Calculated properties

DFT (r2SCAN) predicts that Ca2TiMn2O8 (space group C2/m, no. 12) has a largest on-site spin moment of 2.459 Bohr magnetons.
hybrid DFT (HSE06) predicts that ZnCuF4 (space group I4/mcm, no. 140) has a largest on-site spin moment of 0.822 Bohr magnetons.
DFT (PBEsol) gives HfTi2VO8 (space group P-1) a largest on-site spin moment of 0.725 Bohr magnetons and a mixing enthalpy with respect to C2/m Ti3VO8 and C2/m Hf3VO8 of 14.28 meV per atom.
DFT (PBE) predicts that a sheet of GeCrTe3 has a largest on-site spin moment of 3.284 Bohr magnetons.
DFT (r2SCAN) predicts that a Ti dopant on a Bi site (TiBi) (site 2 of 2) in a sheet of GeBi2Te4 (1 in 8) has a largest on-site spin moment of 0.783 Bohr magnetons.
DFT (PBEsol) predicts that neutral Ni on the Sn site (NiSn) in D019 Ni3Sn (24-atom cell) has a largest on-site spin moment of 0.499 Bohr magnetons.
DFT (PBE) predicts that a Sn dopant on a Bi site (SnBi) in YBi2O4Cl (space group P4/mmm, no. 123) (1 in 8) (remark: doubtful) has a largest on-site spin moment of 0.323 Bohr magnetons.
DFT (PBEsol) predicts that CuCrO2 (space group C2/m, no. 12) has a largest on-site spin moment of 2.661 Bohr magnetons. Measurements on CuCrO2 (R-3m) find an ordered moment of 2.8 μB (single crystal, for Cr, 5 K, neutron diffraction).
HSE06+D3(BJ) predicts that an O dopant on a F site (OF) (1-fold site) in SnF4 (space group I4/mmm, no. 139) (under +0.8% of biaxial strain in the (001) plane, 25% O) (remark: doubtful: differences from other cells or methods may come from unequal k-meshes, smearings or other settings) has a largest on-site spin moment of 0.831 Bohr magnetons.
DFT (r2SCAN) gives a N dopant on an O site (NO) in calcite CaCO3 (space group R-3c, no. 167) (1 in 24) (remark: doubtful) a largest on-site spin moment of 0.372 Bohr magnetons.
HSEsol predicts that a sheet of MnI2 (space group P-3m1) (1 layer) (remark: not the ground state) has a largest on-site spin moment of 4.520 Bohr magnetons.
hybrid DFT (HSE06) gives a Ba dopant on a K site (BaK) in perovskite KNiF3 (space group Pm-3m, no. 221) (25% Ba) a largest on-site spin moment of 1.601 Bohr magnetons.
DFT (PBEsol) predicts that a S dopant on a Cl site (SCl) (next to 6 K) in K2NaCl3 (space group P-3m1, no. 164) (1 in 12) (remark: doubtful) has a largest on-site spin moment of 0.493 Bohr magnetons.
RPBE gives a neutral Rb vacancy in CsRbO2 (space group Imm2) (32-atom cell) a largest on-site spin moment of 0.097 Bohr magnetons.
WC gives the (11-20) surface of CdCrSe2 (space group R3m) (4.2 Å film) a largest on-site spin moment of 3.950 Bohr magnetons.
hybrid DFT (HSE06) predicts that CoFe7N2 (space group P4/mmm) has a largest on-site spin moment of 3.171 Bohr magnetons.